r2SCAN run on AlIr₇ (space group P4/mmm, no. 123) finished: formation energy = -0.21 eV/atom
vdW-DF3-opt2 run on AuBa₂I₂ (space group R3̄m, no. 166) finished: density = 5.44 g/cm³, energy above competing phases = 188 meV/atom, states at Fermi level = 0.71 per eV per atom
Our DFT code (PBEsol) run on Si: the Si(001) surface with 1 B, 1 C, 1 Si and 1 H added, structure d967dc finished: energy from the start = -2.11 eV
r2SCAN+rVV10 run on AgPt₄Ge (space group P1̄, no. 2) finished: density = 17.26 g/cm³, energy above competing phases = 23 meV/atom, cohesive energy = 5.50 eV/atom, states at Fermi level = 0.45 per eV per atom
Our DFT code (r2SCAN) run on WSe₂:Nb (N_Nb = 10^20.1 cm⁻³, T_growth = 1100 °C, anion share = 0.8) finished: log10 of the holes per cm³ = 20.10, acceptor level = 0.0823 eV, log10 of the solubility per cm³ = 21.03, supersaturation = -0.576 eV
VASP (PBE) run on 10 µm of 2H-GaP, doped to 6e15 cm⁻³ (remark: an upper limit) finished: log10 of the tunnelling current at breakdown = -20 A/cm²
vdW-DF-cx run on TlAcI (space group P-3m1) finished: magnetic moment = 0.00 μB/atom
VASP (PBEsol) run on H in Cu with 100 ppm of Ca impurities at 260 °C finished: migration barrier = 0.410 eV, trap's binding energy = 0.172 eV, log10 of the apparent D in m²/s = -10.17
Our DFT code (r2SCAN) run on Ti/Si(1 ML)/GaP(110) finished: electron barrier = 1.19 eV
Our DFT code (rVV10) run on beryllium zeolitic imidazolate framework with fluorine in the 2,4,5-positions finished: static permittivity = 2.09, density = 1.37 g/cm³, largest sphere that fits = 8.01 Å
r2SCAN run on Br|Si4|Cl with 20×10¹² holes per cm² finished: Stark shift of the gap = -33 meV, gate voltage = -2.24 V, capacitance-equivalent thickness = 1.41 nm
PET-MAD, by classical dynamics run on ZrRb₂F₆ (space group P3̄m1, no. 164), element: F, temperature: 800, vacancies: 0 (remark: an upper limit) finished: log10 of F's tracer diffusion coefficient (or its upper limit) at 800 K in the perfect crystal, in dynamics under a universal potential = -8.32 cm²/s, log10 of F's ionic conductivity (or its upper limit) at 800 K in the perfect crystal, in dynamics under a universal potential = -3.42 S/cm
r2SCAN+rVV10 run on GdSAt (space group Pmmn, no. 59) finished: magnetic moment = 0.00 μB/atom
r2SCAN+rVV10 run on BaPtAl (space group P4/nmm), (001) surface finished: work function = 2.13 eV
r2SCAN+rVV10 run on PbSnTe2 (space group P4/mmm), (110) surface finished: surface energy = 0.34 J/m2
r2SCAN run on HfK₂F₆ (space group C2/c, no. 15) finished: formation energy = -3.71 eV/atom
r2SCAN run on cubic spinel Zn₂GeO₄ finished: volume = 10.3 Å³/atom [experiment: Zn2GeO4 (R-3): volume 13.41 Å³/atom (diffraction)]
r2SCAN run on AlGdSr₂O₅ (space group Fmmm, no. 69) finished: formation energy = -3.30 eV/atom
VASP (PBEsol) run on GaAs:Be (N_Be = 10^18.5 cm⁻³, T_growth = 850 °C, anion share = 0.5) finished: log10 of the holes per cm³ = 18.50, supersaturation = -1.01 eV
Our DFT code (HSE06) run on substitutional carbon complex at sites B(0,-1), B(1,-1), B(1,1), N(0,-2), N(0,0) and N(1,0) in hexagonal boron nitride finished: zero-phonon line = 1.895 eV, Huang-Rhys factor S = 2.71, Stark dipole = 13.0 D, triplet above the ground state = 1.46 eV
PBE run on GaBa (space group Cmcm, no. 63) finished: formation energy = -0.37 eV/atom
DD-r2SCANH with spin-orbit coupling run on ordered Mg₀.₅Zn₀.₅O (space group I4₁/amd, no. 141) finished: excess of the least direct gap over the band gap by DD-r2SCANH = 1.15 eV
PBE run on Au₂Ca₃ (space group R3̄, no. 148) finished: theoretical band gap = 0.00 eV
learned potential, on a structure that it relaxed and DFT didn't run on (110)-oriented L21 Ni₂MgSb surface finished: adsorption energy of O by a learned potential, which relaxed the structure = -0.85 eV
PBE run on IrAuBe2 (space group Fm-3m) finished: magnetic moment = 0.00 μB/atom
r2SCAN run on BaTa₂O₁₁As₂ (space group R32, no. 155) finished: magnetic moment = 0.00 μB/atom
r2SCAN run on AuKH₂ (space group R3̄m, no. 166) finished: density = 4.59 g/cm³, cohesive energy = 2.51 eV/atom
r2SCAN run on (103)-oriented Al₂Pt₂Ba surface (space group P4/nmm, no. 129) finished: work function = 3.24 eV
RPBE run on Al₅CuNd₃ (space group P2/m, no. 10), compare: mixture (remark: 4f levels left out) finished: volume in RPBE = 23.25 Å³ per atom, formation energy in RPBE = -0.441 eV per atom
r2SCAN run on Al₂RaGe₂ (space group P3̄m1, no. 164) finished: theoretical band gap = 0.00 eV
r2SCAN+rVV10 run on (150)-oriented InBa₂N surface (space group Cmcm, no. 63) finished: work function = 2.23 eV
GLLB-SC run on MoNa₂O₄ (space group Fddd, no. 70) finished: theoretical excess of the least direct gap over the band gap in GLLB-SC = 0.01 eV